First-principles data

| Crystal | Symmetry | System | Method | Result | experiment |
|---|---|---|---|---|---|
| hexagonal As1 C2 In1 V4 | P-6m2 | - | r2SCAN | elastic stiffness constant C33 311.1 GPa; elastic stiffness constant C44 135.4 GPa; ν_H 0.239; longitudinal sound speed in the polycrystalline material 6.924 km/s; transverse sound velocity v_t of the polycrystalline aggregate 4.053 km/s; Debye temperature from elastic constants 576.3 K | - |
| tetragonal Pd1 Sr5 | P4/mmm | - | PBEsol | elastic stiffness constant C33 30.11 GPa; elastic stiffness constant C44 9.53 GPa; ν_H 0.294; longitudinal sound speed in the polycrystalline material 2.863 km/s; transverse sound velocity v_t of the polycrystalline aggregate 1.546 km/s; Debye temperature from elastic constants 148.4 K | - |
| tetragonal Ba5 Si1 | P4/mmm | - | r2SCAN | elastic stiffness constant C33 16.16 GPa; elastic stiffness constant C44 6.07 GPa; ν_H 0.326; longitudinal sound speed in the polycrystalline material 2.202 km/s; transverse sound velocity v_t of the polycrystalline aggregate 1.120 km/s; Debye temperature from elastic constants 99.26 K | - |
| tetragonal Ba1 La1 O5 Ti2 | P4/mmm | - | r2SCAN | elastic stiffness constant C33 212.3 GPa; elastic stiffness constant C44 83.11 GPa; ν_H 0.265; longitudinal sound speed in the polycrystalline material 6.744 km/s; transverse sound velocity v_t of the polycrystalline aggregate 3.813 km/s; Debye temperature from elastic constants 530.0 K | - |
| tetragonal Cr1 La1 Rh6 | P4/mmm | - | PBEsol | elastic stiffness constant C33 268.4 GPa; elastic stiffness constant C44 86.29 GPa; ν_H 0.306; longitudinal sound speed in the polycrystalline material 5.312 km/s; transverse sound velocity v_t of the polycrystalline aggregate 2.808 km/s; Debye temperature from elastic constants 379.5 K | - |
| trigonal Bi1 Br6 Cd1 K1 | P312 | - | r2SCAN | elastic stiffness constant C33 13.00 GPa; elastic stiffness constant C44 5.98 GPa; ν_H 0.328; longitudinal sound speed in the polycrystalline material 2.255 km/s; transverse sound velocity v_t of the polycrystalline aggregate 1.141 km/s; Debye temperature from elastic constants 114.9 K | - |
| tetragonal Al1 Ru2 Ti3 | P4/mmm | same cell size and shape as Ti3Cu2Al | HSE06 | elastic stiffness constant C33 197.5 GPa; elastic stiffness constant C44 75.91 GPa; ν_H 0.297; longitudinal sound speed in the polycrystalline material 6.299 km/s; transverse sound velocity v_t of the polycrystalline aggregate 3.385 km/s; Debye temperature from elastic constants 457.8 K | - |
| tetragonal triniobium aluminide | P4/mmm | - | r2SCAN | elastic stiffness constant C33 259.2 GPa; elastic stiffness constant C44 55.00 GPa; ν_H 0.337; longitudinal sound speed in the polycrystalline material 5.799 km/s; transverse sound velocity v_t of the polycrystalline aggregate 2.873 km/s; Debye temperature from elastic constants 370.3 K | Nb3Al (Pm-3n): Debye temperature 272 K (calorimetric, low-temperature specific heat); Nb3Al (phase not stated): longitudinal speed of sound 5.64 km/s (polycrystal, 4.2 K) |
| rhombohedral S2 Sc4 Se1 | R-3m | - | r²SCAN+rVV10 | elastic stiffness constant C33 153.1 GPa; elastic stiffness constant C44 46.38 GPa; ν_H 0.276 | - |
| In3Ag2Co2Sb3 | P3m1 | - | PBEsol | elastic stiffness constant C33 99.55 GPa; elastic stiffness constant C44 35.62 GPa; ν_H 0.358; longitudinal sound speed in the polycrystalline material 3.723 km/s; transverse sound velocity v_t of the polycrystalline aggregate 1.749 km/s; Debye temperature from elastic constants 213.5 K | - |
| In2PbC | P63/mmc | - | HISS | elastic stiffness constant C33 106.9 GPa; elastic stiffness constant C44 22.63 GPa; ν_H 0.296; longitudinal sound speed in the polycrystalline material 3.552 km/s; transverse sound velocity v_t of the polycrystalline aggregate 1.911 km/s; Debye temperature from elastic constants 232.6 K | - |
| trigonal thallous selenide | P-3m1 | - | r2SCAN | elastic stiffness constant C33 15.37 GPa; elastic stiffness constant C44 14.51 GPa; ν_H 0.291; longitudinal sound speed in the polycrystalline material 1.881 km/s; transverse sound velocity v_t of the polycrystalline aggregate 1.021 km/s; Debye temperature from elastic constants 105.5 K | - |